First-principles data

ordered TiRu₂Sn₀.₇₅Ge₀.₂₅ in Pm-3m, #221 was studied in PBEsol, where its volume equals 15 A^3/atom. As measured, VPt3 (Pm-3m) has a volume of 14.59 Å³/atom (diffraction). Within MACE-MPA-0 (machine-learned potential), VPt3 in P21/m is found to have a volume of 15 A^3/atom. Within PBEsol, Fe3Ga2SiGe3 in Cmcm is found to have a volume of 13 A^3/atom. Fe12SiGe3 in Pm-3m was studied in SevenNet-0 (machine-learned potential), where its volume equals 12 A^3/atom. ordered Si₂.₅Ge₁.₅C in Cm, #8 was studied in PET-OMAD-S (machine-learned potential), where its volume equals 16 A^3/atom. Within vdW-DF3-opt1, SnTiBa₂O₆ in Fm-3m, #225 is found to have a volume of 13 A^3/atom. Within PET-OMat-S (machine-learned potential), PbAgLa in P6₃mc, #186 is found to have a volume of 28 A^3/atom. SrZnGa in P63/mmc was studied in PET-OMat-S (machine-learned potential) (remark: doubtful: it relaxed to a cell whose proportions differ from the given one's by over 8%), where its volume equals 25 A^3/atom. Within MACE-MPA-0 (machine-learned potential), L12 Co₃Cr is found to have a volume of 11 A^3/atom. Within r2SCAN, NbZr₂HfN₄ in R3m, #160 is found to have a volume of 12 A^3/atom. Within r2SCAN, Al₆Ni₃Co₂Ru in P2/m, #10 is found to have a volume of 12 A^3/atom. Within PBEsol, LuNaSe₂ in R-3m, #166 is found to have a volume of 24 A^3/atom. Within r2SCAN, HfZr2Ti3Sn3 in Amm2 is found to have a volume of 21 A^3/atom. As measured, LiRbO (Pnma) has a volume of 17.11 Å³/atom (diffraction). Within MACE-MPA-0 (machine-learned potential), LiRbO in Pnma, #62 is found to have a volume of 18 A^3/atom. Within rMS-RPBEl, PtRu in P-6m2, #187 is found to have a volume of 14 A^3/atom. Within PBEsol, NiPt₂Ti₂ZrGe₃ in Cm, #8 is found to have a volume of 17 A^3/atom.